Calculated properties

Formula	Symmetry	Case	Method	Remark	Result	lab value
gray antimony (Sb)	-	[112̄0] axis strained uniaxially by -0.5%	MS2	-	energy relative to the unstrained cell 0.111 meV/atom; uniaxial stress, positive in tension -0.266 GPa	-
ScCN	C2/m, no. 12	with the lattice vectors of ThCN	DFT-LDA	-	calculated band gap 0.00 eV	-
BO₂N	Pmm2, no. 25	with the lattice vectors of BC₂N	AM05	-	calculated band gap 0.00 eV	-
SnNiAs₂	R3m, no. 160	[112̄0] axis strained uniaxially by +1%	DFT (PBE)	-	lattice constant a 3.983 Å; lattice constant c 20.41 Å; density 5.768 g/cm³; mean distance to the nearest neighbour 2.411 Å; shortest distance from Ni to its first shell of neighbours 2.315 Å; longest distance from Ni to its first shell of neighbours 2.356 Å	-
YSc₅N₆	P4/mmm, no. 123	-	PET-OMat-S+D3(BJ) (machine-learned potential)	-	volume 11.8 Å³ per atom	-
cubic cesium antimonide	Fm3̄m, no. 225	[110] axis strained uniaxially by -2.4%	DFT (PBEsol)	doubtful	mean electronic relative permittivity 8.173; long-wavelength refractive index (mean over directions) 2.859	unstrained Cs3Sb (phase not stated): refractive index = 1.98 (at 405 nm)
vanadium dioxide(B)	-	[100] axis strained uniaxially by -2%	DFT (PBEsol)	-	longest distance from O to its first shell of neighbours 2.283 Å; mean transverse strain 0.629 %	-
CrZnK₂F₇	Imma, no. 74	-	PBE+U	-	formation energy -3.00 eV per atom	-
antiperovskite Ca₃NSb	-	-	DFT (PBEsol)	-	calculated band gap 0.31 eV	-
HgBi3	Pm-3m	-	DFT (PBE)	doubtful	mean Fermi velocity 5.924 10⁵ m/s	-
MoWS₄	-	2D sheet	DFT (PBEsol)	without LO-TO splitting	highest zone-center phonon frequency 460 cm⁻¹	-
KTa3O8	Pmmn	-	DFT (PBE)	-	mean electron effective mass 1.07 electron masses	-
MoTaN₂	P6̄m2, no. 187	-	DFT (PBEsol)	-	density 12.45 g/cm³; mean distance to the nearest neighbour 2.171 Å; lattice constant a 2.932 Å; lattice constant c 5.464 Å; mean distance from the Ta site to its 6 nearest neighbours 2.182 Å	-
bct C	I4/mmm	-	DFT (PBE)	-	elastic Debye temperature 1996 K	C (diamond, Fd-3m): Debye temperature = 2230 K (low-temperature value)
AlSc₂N₃	Imm2, no. 44	-	WC	-	hole mass (harmonic mean over directions) 1.913 m_e	-
MoV₂TaCN₃	P3m1, no. 156	biaxially strained by +2.4% in the (0001) plane	MACE-MPA-0 (machine-learned potential)	-	volume 10.1 Å³ per atom	-
Cs₂TiF₆ (cesium hexafluorotitanate)	P3̄m1, no. 164	with the lattice vectors of Tl₂TiF₆	GW (G₀W₀@PBE)	-	calculated smallest direct gap 8.729 eV	-
TiPO3	-	sheet	DFT (PBE)	-	work function 4.46 eV	-
Al	Fm-3m	+2% uniaxial strain along [111]	EAM (force field)	-	volume 16.5 Å³ per atom	unstrained Al (Fm-3m): volume = 16.41 Å³/atom (diffraction)
W₃NbS₈	Pmm2, no. 25	[001] axis strained uniaxially by -1.2%	r²SCAN+rVV10	-	density of states within about 0.4 eV of the Fermi level 0.219 states/eV per atom	-
AlInPAs	Pmm2, no. 25	-	DFT (PBEsol)	without LO-TO splitting	highest zone-center phonon frequency 399 cm⁻¹	-
Pt₃CaSrO₈	R3m, no. 160	-	DFT (PBEsol)	-	mean electron effective mass 1.61 electron masses	-
NbRbNCl	P6̄m2, no. 187	-	DFT (PBE)	doubtful: it includes the strain energy of another functional's geometry	formation energy -0.54 eV per atom	-
InGa3N2As2	Amm2	-	DFT-LDA	-	density of states within about 0.2 eV of the Fermi level 0.177 states/eV per atom	-